Simulation summary

According to PET-OMat-S (machine-learned potential), rhombohedral V2RhC [R-3m, rhombohedral] has a shear modulus (Hill average) of 115.2 GPa, a Young's modulus (Hill average) of 296.1 GPa, an elastic constant C11 of 419.3 GPa, an elastic constant C12 of 111.3 GPa, an elastic constant C13 of 144.9 GPa and an elastic constant C33 of 425.4 GPa.
According to PET-OMat-S (machine-learned potential), tetragonal HfIr4Al3 [P4/mmm, tetragonal] has a shear modulus (Hill average) of 104.6 GPa, a Young's modulus (Hill average) of 270.6 GPa, an elastic constant C11 of 335.3 GPa, an elastic constant C12 of 157.3 GPa, an elastic constant C13 of 164.5 GPa and an elastic constant C33 of 328.7 GPa.
At the PBEsol level, rhombohedral Sc2SbTe [R3m, rhombohedral] shows an energy of formation of -1.07 eV/atom.
At the GFN1-xTB (tight binding) level, trigonal Al4P2AsSb [P3m1, trigonal] shows a shear modulus (Hill average) of 22.56 GPa, a Young's modulus (Hill average) of 61.09 GPa, an elastic constant C11 of 105.0 GPa, an elastic constant C12 of 63.83 GPa, an elastic constant C13 of 38.23 GPa and an elastic constant C33 of 136.4 GPa.
At the r2SCAN level, tetragonal Ga2GeTe [I-42d, tetragonal] ((001)-plane biaxial strain: +1%) shows a lowest optical phonon at the zone centre (negative if imaginary) of 61.96 cm⁻¹.
At the HISS level, hexagonal Ti3Pt2CoAl3 [P-62m, hexagonal] shows a lowest optical phonon at the zone centre (negative if imaginary) of 106.9 cm⁻¹.
According to TM, tetragonal ordered Mg0.5Cd0.5Se [P-4m2, tetragonal] ((001)-plane biaxial strain: -3.6%) has a calculated smallest direct gap of 1.717 eV.
At the WC level, orthorhombic La2Pt2Hg [Immm, orthorhombic] (lattice fixed to that of La2Pt2Zn) shows a density of states within about 0.2 eV of the Fermi level of 0.697 states/eV per atom.
At the HSE06+D3(BJ) level, monoclinic Zr2SSe2Te [Pm, monoclinic] (+0.8% uniaxial strain parallel to [001]) shows an energy relative to the unstrained cell of 0.506 meV/atom and a uniaxial stress, positive in tension of 0.860 GPa.
According to PBEsol, tetragonal BaAuAl2Ge [I4mm, tetragonal] has a resistivity times mean free path, ρλ (in the basal plane) of 18.05 10⁻¹⁶ Ω m², a resistivity times mean free path, ρλ (along c) of 50.81 10⁻¹⁶ Ω m², a Poisson's ratio (Hill average) of 0.261, a longitudinal speed of sound in a polycrystal of 4.219 km/s, a transverse speed of sound in a polycrystal of 2.400 km/s and an elastic Debye temperature of 284.3 K.
At the HSE06+BSE level, tetragonal B5N4As [I-4, tetragonal] (lattice fixed to that of B5N4P) shows a refractive index at 589 nm with excitons of 2.418.
At the rVV10 level, orthorhombic AuF2 [Cmce, orthorhombic] (+1% uniaxial strain parallel to [001]) shows a calculated band gap of 0.00 eV.
According to r2SCAN, cubic Be4Se3O [P-43m, cubic] has a mean electronic relative permittivity of 5.487, a long-wavelength refractive index (mean over directions) of 2.342 and a birefringence (extraordinary less ordinary index) of 0.000.
According to r2SCANh, rhombohedral Li4BaAs2 [R-3m, rhombohedral] has a calculated band gap of 1.47 eV.
At the PBEsol level, NbRhGe [F-43m] shows a volume of 17.2 Å³/atom.
At the HSE06 level, Ca2BeN2 [I4/mmm] shows a volume of 14.4 Å³/atom.
At the LDA level, 2H-WS2 [P6_3/mmc, hexagonal] (shear strain of +3.6% between the [0001] and [11-20] directions) shows an energy relative to the unstrained cell of 1.691 meV/atom and a shear stress of 0.883 GPa.
At the r2SCAN level, 4H-Ge [P6_3/mmc, hexagonal] (-2.4% uniaxial strain parallel to [11-20]) shows a volume of 22.4 Å³/atom. As measured, unstrained Ge (Fd-3m) has a volume of 22.63 Å³/atom (298 K, diffraction).
According to PET-OMAD-S (machine-learned potential), SrCuSeF [P4/nmm] (+2% uniaxial strain along [110]) has a volume of 17.6 Å³/atom. Experimentally, unstrained SrCuSeF (P4/nmm) has a volume of 18.25 Å³/atom (diffraction).
At the PBEsol level, LiCd2Ti6C3 [Cm] shows a mean distance from Li to its 12 nearest neighbours of 3.055 Å and a mean distance from Cd to its 12 nearest neighbours of 3.044 Å.
At the r2SCAN level, monoclinic Bi2InO4F [C2/m, monoclinic] (remark: without LO-TO splitting) shows a top optical phonon of 516 cm-1.
According to PET-OMat-S (machine-learned potential), V3Mn2Pd [P4/mmm] has a highest zone-centre vibration of the computed cell of 336.1 cm⁻¹.
According to PBEsol, monoclinic Co4Al4SiGe [C2/m, monoclinic] has a density of states within about 0.4 eV of the Fermi level of 0.594 states/eV per atom, a shear modulus (Hill average) of 97.32 GPa, a Young's modulus (Hill average) of 244.7 GPa, a highest zone-centre vibration of the computed cell of 395.4 cm⁻¹, an energy of mixing from Co2Al2Si and Co2Al2Ge in the P-3m1 structure of 1.306 meV/atom and a Poisson's ratio (Hill average) of 0.257.
According to r2SCAN+D3(BJ), monoclinic Cd6TeS5 [Cm, monoclinic] has a lowest optical phonon at the zone centre (negative if imaginary) of 29.92 cm⁻¹.